When hexagonal Ta2N (P-31m, trigonal) is calculated with DFT (PBEsol), the formation energy is -1.1 eV/atom. Measurements on Ta2N (P-31m) find a formation enthalpy of -270.7 kJ/mol (298.15 K, combustion bomb calorimetry).
We ran DFT (PBEsol) on SnBaN2C2S2Cl2 (Pm, monoclinic) (remark: doubtful) and found that its hole mass (harmonic mean over directions) is 0.958 m_e.
We ran rVV10 on GeSc2S2Te2 (R3m, rhombohedral) and found that its calculated band gap is 0.4 eV.
We ran r2SCAN meta-GGA on VK2O3F (Pnma, orthorhombic) and found that its largest spin moment on one atom is 0.000 μB.
When ordered Ba0.5Ca0.5MnO3 (P-6m2, hexagonal) is calculated with MACE-MPA-0 (machine-learned potential) (remark: not the ground state), the volume is 13 Å³/atom.
When Cd2MgSeTe2 (P3m1) is calculated with PBE0@PBE, the calculated smallest direct gap is 1.859 eV.
We ran DFT (PBE) on a sheet of In4TeSeS2 (remark: doubtful) and found that its electron affinity is 4.6 eV.
We ran r2SCAN meta-GGA on NiO (F-43m, cubic) (remark: doubtful) and found that its elastic constant C11 is 166.8 GPa, its elastic constant C12 is 177.0 GPa and its elastic constant C44 is -26.66 GPa.
When Al3PAs2 (I-4m2) (+2.25% uniaxial strain along [100]) is calculated with DFT-LDA, the volume is 22 Å³/atom.
We ran DFT (PBE) on AuAgTi6 (P4/mmm, tetragonal) (P4/mmm configuration, 33% heteroatomic pairs) and found that its density is 7.210 g/cm³ and its mean distance to the nearest neighbour is 2.884 Å.
When NbSi5C6 (P3m1) (+1.6% biaxial strain in the (0001) plane, other dimensions held) is calculated with DFT (PBE), the density of states within about 0.4 eV of the Fermi level is 0.192 states/eV per atom.
We ran PET-MAD-S 1.6 (machine-learned potential) on HfZr2TiN4 (Cmme) and found that its volume is 11 Å³/atom.
When ordered Ta0.5Nb0.5As0.5P0.5 (Imm2, orthorhombic) ((001)-plane biaxial strain: +1%) is calculated with DFT (PBE), the density of states within about 0.2 eV of the Fermi level is 0.173 states/eV per atom, the energy relative to the unstrained cell is 3.398 meV/atom and the mean in-plane stress, positive in tension is 3.358 GPa.
When fluorite-type Al2Cu (Fm-3m) is calculated with DFT (PBE), the lowest optical phonon at the zone centre (negative if imaginary) is 255.9 cm⁻¹.
We ran DFT (PBEsol) on IrRuGeSi (P4mm, tetragonal) and found that its density of states within about 0.2 eV of the Fermi level is 0.496 states/eV per atom and its mean Fermi velocity is 4.751 10⁵ m/s.
When Ti2Si (Fd-3m, cubic) is calculated with LAK (remark: doubtful: it includes the strain energy of another functional's geometry), the formation energy is 0.0 eV/atom.
We ran MACE-MPA-0 (machine-learned potential) on CdSiO3 (Cm, monoclinic) and found that its formation energy is -2.0 eV/atom. Measurements on CdSiO3 (phase not stated) find a formation enthalpy of -1189 kJ/mol (298 K).
We ran DFT-LDA on InAlP2 (P-4m2) (+1.6% uniaxial strain along [001]) and found that its calculated smallest direct gap is 1.655 eV. When In0.5Al0.5P (zincblende random alloy, F-43m) is measured, the smallest direct gap is 2.6 eV (film, low-temperature optical absorption).
When TlI (Fm-3m) is calculated with DFT-LDA, the volume is 38 Å³/atom. Experiment gives TlI (Pm-3m) a volume of 36.99 Å³/atom (diffraction).
When tetragonal TiBaO3 (P4mm, tetragonal) (+1.5% biaxial strain in (001), no Poisson relaxation) is calculated with DFT (PBEsol), the energy relative to the unstrained cell is 6.564 meV/atom and the mean in-plane stress, positive in tension is 5.715 GPa.
When TiAs (P63/mmc, hexagonal) is calculated with r2SCAN+rVV10, the density of states within about 0.2 eV of the Fermi level is 0.470 states/eV per atom.
We ran DFT (PBEsol) on ordered AlP0.5As0.5 (P3m1, trigonal) (+1.5% biaxial strain in (0001), no Poisson relaxation) and found that its static dielectric constant is 11.
We ran DFT (PBE) on B2 AlPd (Pm-3m) (+1.6% uniaxial strain along [110]) and found that its lowest optical phonon at the zone centre (negative if imaginary) is 212.6 cm⁻¹.
When ScF3 (Pm-3m) is calculated with r2SCAN meta-GGA, the volume is 17 Å³/atom. Experimentally, it has a volume of 16.15 Å³/atom (300 K, diffraction).